Calculations on InGa2AlSb2As2 (Cm) with HSE06 yield a computed Eg^dir of 0.842 eV and a hole conductivity effective mass (directional harmonic mean) of 0.119 m_e.
With HSE06+D3, we obtain for Se2Te (C2, #5) a computed Eg^dir of 1.853 eV.
As measured, unstrained Cu2SiS3 (Cc) has a band gap of 2.56 eV (powder). Calculations on monoclinic Cu2SiS3 (+2.4% [001] uniaxial strain) with LDA yield a computed Eg^dir of 1.001 eV.
Calculations on TiSiC2 (P-4m2) (at 4.5 GPa) with r2SCANh yield a computed Eg^dir of 1.496 eV.
When BN (hexagonal (layered), P63/mmc) is measured, the smallest direct gap is 6.42 eV (film, 300 K, photocurrent excitation spectroscopy). With LDA, we obtain for BN (F-43m) (+0.75% shear strain between [110] and [001]) a computed Eg^dir of 8.712 eV.
Calculations on LaN (P63/mmc, #194) with revPBE0 yield a computed Eg^dir of 2.046 eV.
Calculations on ordered Ge0.25Si0.75 (P-4m2, #115) (under an applied pressure of 6 GPa) with GW (G₀W₀@PBE) yield a computed Eg^dir of 1.010 eV.
In experiments on TeO2 (alpha-TeO2 (paratellurite), P41212) at ambient pressure, the smallest direct gap is 3.79 eV (powder, diffuse reflectance spectroscopy). Calculations on TeO2 (C2) (at 3 GPa) with DD-r2SCANH yield a computed Eg^dir of 4.326 eV.